Calculated properties

At the PBE+D3 level, FePS3 (space group C2/m) (remark: D3 may have made this false; the highest of several in any direction) shows a νLO(Γ) of 566 cm-1.
According to BEEF-vdW, thiospinel Cr₂MnS₄ has a magnetization M of 0.9 Bohr magnetons per atom. In experiments on it, the net moment is 0.176 μB/atom (roughly, in a non-collinear structure of the Yafet–Kittel type, at 1.8 K, by SQUID magnetometry, on a single crystal).
At the r²SCAN-L level, chalcostibite CuSbS2 (space group Pnma) (remark: without LO-TO splitting) shows a top zone-centre optical mode of 332 cm-1. Measurements on CuSbS2 (orthorhombic chalcostibite, Pnma) find a highest zone-centre phonon of 332 cm⁻¹ (film, Raman spectroscopy).
At the BLYP level, powellite (MoCaO₄) shows a NAC-corrected ω_max at Γ of 867 cm-1.
At the B3LYP level, calcite CaCO₃ shows a unit-cell parameter a of 5.033 angstrom and a c of 17.256 angstrom. In experiments on it, a = 4.99, c = 17.06 Å (calcite).
According to MS2, MgCu2-type Al₂Lu has a unit-cell parameter a of 7.688 angstrom. In experiments on it, a = 7.742 Å (powder XRD).
At the vdW-DF2 level, B1 NaI shows a TO phonon wavenumber at the Brillouin zone centre of 104 cm-1. In experiments on it, the zone-centre TO phonon is 117 cm⁻¹ (infrared reflectivity oscillator fit).
At the B3LYP level, ZrCuRbS₃ (space group Cmcm) shows a mean atomic volume of 24 Å3/atom.
At the r²SCAN+rVV10 level, rock-salt ScN (space group Fm-3m) shows a cohesive energy (Ec) of 6.76 eV/atom. Experiment gives ScN (Fm-3m) a cohesive energy of 6.7 eV per atom (rock-salt).
At the PBE level, IrEuGe₃ (space group I4mm) shows a c33 of 156 GPa, a c44 of 36.9 GPa and a c66 of 40.4 GPa.
According to optB86b-vdW, tetragonal WBaO₄ has a calculated smallest direct band-gap energy Eg,dir of 4.71 eV.
At the BLYP level, Ir₂EuSi₂ (space group I4/mmm) shows a mean atomic volume of 18 Å3/atom. As measured, it has a volume of 16.78 Å³/atom (diffraction).
At the RPBE level, Ti₄AlN₃ (space group P6₃/mmc) (remark: the same as without the splitting, since it is a metal in RPBE) shows a NAC-corrected ω_max at Γ of 579 cm-1.
According to r2SCAN, ZrSiO4 (space group I41/amd) has an aggregate shear modulus of 106 GPa, a polycrystalline Young's modulus E of 276 GPa, an aggregate Poisson's ratio of 0.297, a c11 of 417 GPa, a c12 of 66.3 GPa and a c13 of 154 GPa. In the lab, it shows a shear modulus of 109 GPa (zircon, single crystal, 298 K, isotropic average, nonmetamict), a Young's modulus of 207 GPa (zircon, ceramic, 5-15% porosity), a Poisson's ratio of 0.25 (zircon, 298 K), a C11 of 423.7 GPa (zircon, single crystal, nonmetamict), a C12 of 69.7 GPa (zircon, single crystal, 298 K, nonmetamict) and a C13 of 149 GPa (zircon).
According to rVV10, B1 FeO (remark: in its own antiferromagnetic order) has a magnetization M of 0.0 Bohr magnetons per atom.
At the HSEsol level, BiAgP₂S₆ (space group P-1) shows a unit-cell parameter a of 6.359 angstrom, a b-axis lattice constant of 7.232 angstrom, a c of 9.680 angstrom, an α of 93.63 deg, a β of 90.24 deg and an angle between the a and b axes of 96.50 deg. Experiment gives it a = 6.383, b = 7.144, c = 9.537 Å (single crystal, 298 K, single-crystal X-ray diffraction, on the paper's own axes).
According to HSE06+D3, BiAgCs₂Cl₆ double perovskite (space group Fm-3m) has a c33 of 49.3 GPa, a c44 of 8.5 GPa and a c66 of 8.5 GPa. When it is measured, the C44 is 8.55 GPa (single crystal, 293 K, Brillouin light scattering).
According to revPBE+D3, L12 ZrRh3 (space group Pm-3m) has a unit-cell parameter a of 3.894 angstrom. As measured, it has a = 3.887 Å (Cu3Au-type, rhodium-rich end of homogeneity range).
At the r2SCAN level, GdNO₅H₂ (space group P2₁) shows a heat of formation of -1.6 eV/atom.
At the r²SCAN+D3 level, PrAs (space group Fm-3m) shows a heat of formation of -1.8 eV/atom. Experimentally, PrAs (Fm-3m) has a formation enthalpy of -73.4 kcal/mol (NaCl structure).
According to revPBE, rock-salt TbN has an aggregate shear modulus of 116 GPa, a polycrystalline Young's modulus E of 278 GPa, an aggregate Poisson's ratio of 0.195, a c11 of 306 GPa, a c12 of 74.9 GPa and a c13 of 74.9 GPa.
According to LAK, Rh₃Th₇ (space group P6₃mc) has a mean atomic volume of 29 Å3/atom. As measured, it has a volume of 27.40 Å³/atom (diffraction).
According to optB86b-vdW, La₃Si₂ (space group P4/mbm) has a magnetization M of 0.0 Bohr magnetons per atom.
According to BLYP, CaCu5-type Ni₅La (space group P6/mmm) has a heat of formation of -0.3 eV/atom. In experiments on it, the formation enthalpy is -161.4 kJ/mol (298 K, Al solution calorimetry).